AlB2-type B2Y by BEEF-vdW → atomic volume 12.1 Å3/atom [observed: volume 11.98 Å³/atom (diffraction)]
FeNdO3 [Pnma, #62] by HSEsol → atomic volume 11.6 Å3/atom [observed: volume 11.82 Å³/atom (293 K, diffraction)]